DFT results

r2SCAN meta-GGA gives ZnCd2CaSe4 (R3m) a volume of 29 Å³/atom. r2SCAN meta-GGA gives MoSi2-type Al2Fe (I4/mmm) (remark: doubtful: two programs disagree under PBEsol) a lattice constant c of 8.473 Å. In experiments on it, a = 3.031, c = 8.496 Å (powder XRD). r2SCAN+SOC gives In3CuN2S2 (P-4m2) a volume of 18 Å³/atom. r2SCAN+D3(BJ) gives CdSr2Se3 (Immm) a lowest optical phonon at the zone centre (negative if imaginary) of -51.43 cm⁻¹, a mean electronic relative permittivity of 5.995 and a long-wavelength refractive index (mean over directions) of 2.449. DFT (PBEsol) predicts that AgLaSr2F8 (I4/mmm) (remark: without LO-TO splitting) has a top optical phonon of 401 cm-1. DFT-LDA predicts that Tl4As3Bi (P-43m) has an energy of formation of 0.2 eV/atom. LDA (VWN) predicts that ScLaO2Te (I4mm) has a hole mass (harmonic mean over directions) of 0.475 m_e. Stillinger-Weber (force field) predicts that ZnHg2Cd2Se5 (Cm) (+1.5% (001) biaxial strain) has a volume of 27 Å³/atom. MACE-MPA-0 (machine-learned potential) predicts that Cu5Ru (Cmmm) (remark: without LO-TO splitting) has a top optical phonon of 229 cm-1. PET-OMAD-S (machine-learned potential) predicts that AlGaAsSb (P3m1) (pressure: 4 GPa) has a volume of 24 Å³/atom. WC gives Cu2NaRbSe2 (P-3m1) (remark: doubtful: it includes the strain energy of another functional's geometry) an energy of formation of -0.6 eV/atom. DFT (PBEsol) gives InAlGa2P2Bi2 (Amm2) a longitudinal speed of sound in a polycrystal of 3.884 km/s, a transverse speed of sound in a polycrystal of 2.086 km/s and an elastic Debye temperature of 231.7 K. MACE-MPA-0+D3(BJ) (machine-learned potential) predicts that GaO (I4/mmm) has an energy of formation of -1.7 eV/atom. HSE06 hybrid DFT predicts that Ni2AlCu3O6 (C2/m) (remark: doubtful: this method may have relaxed the cell to another structure than the given one) has a theoretical band gap of 0.7 eV. PET-MAD-S 1.6 (machine-learned potential) gives Al4NP3 (Amm2) an elastic Debye temperature of 599.3 K. DFT (PBEsol) gives Al2In4PSb5 (P3m1) (-3% (0001) biaxial strain) (remark: without LO-TO splitting) a top optical phonon of 327 cm-1. GW (G₀W₀@r2SCAN) gives tetragonal scheelite VBiO4 (+2% [001] uniaxial strain) a theoretical band gap of 3.5 eV. PET-OMAD-S (machine-learned potential) gives Ag2ZnSiSe4 (Pc) a bulk modulus of 58 GPa. PET-OMat-S (machine-learned potential) gives Mo3TaNb2 (P4mm) an energy of formation of -0.1 eV/atom. DFT (PBEsol) gives half-Heusler BiIrHf a volume of 22 Å³/atom. PET-OMAD-S (machine-learned potential) predicts that Pb4Si3C (P3m1) (remark: without LO-TO splitting) has a top optical phonon of 436 cm-1. TPSS gives CuMo2Ti (F-43m) a theoretical band gap of 0.0 eV. DFT (PBEsol) gives In2Ga (C2/m) (on the lattice of In2Sn) a lowest optical phonon at the zone centre (negative if imaginary) of 27.37 cm⁻¹. DFT (PBEsol) predicts that Cu3BaSi (R3m) has a density of states within about 0.2 eV of the Fermi level of 0.314 states/eV per atom. PET-OMAD-S (machine-learned potential) predicts that Mg4ZnO5 (Immm) (at 2 GPa) has a volume of 9 Å³/atom. HSEsol gives RuCuZnSn (F-43m) a volume of 15 Å³/atom. HSE06 hybrid DFT gives Ga2Cu2Ba (I4/mmm) a theoretical band gap of 0.0 eV. HSE06 hybrid DFT predicts that orthorhombic perovskite NbKO3 has a theoretical band gap of 3.4 eV. LMBJ gives InGaBaS4 (P4/nbm) a hole mass (harmonic mean over directions) of 1.551 m_e. DFT-LDA gives BiIn (P4/nmm) (+2.4% (001) biaxial strain) (remark: without LO-TO splitting) a top optical phonon of 112 cm-1. DD-RSH-CAM+SOC predicts that Cd2Cu2Ba2S5 (C2/m) (+1% [001] uniaxial strain) has a theoretical smallest direct gap of 2.728 eV. When unstrained Cd2Cu2Ba2S5 (C2/m) is measured, the band gap is 2.21 eV (UV-vis diffuse reflectance). DD-RSH-CAM predicts that MgLa2SiO6 (C2/m) (on the lattice of MgLa2TiO6) has a theoretical band gap of 6.4 eV.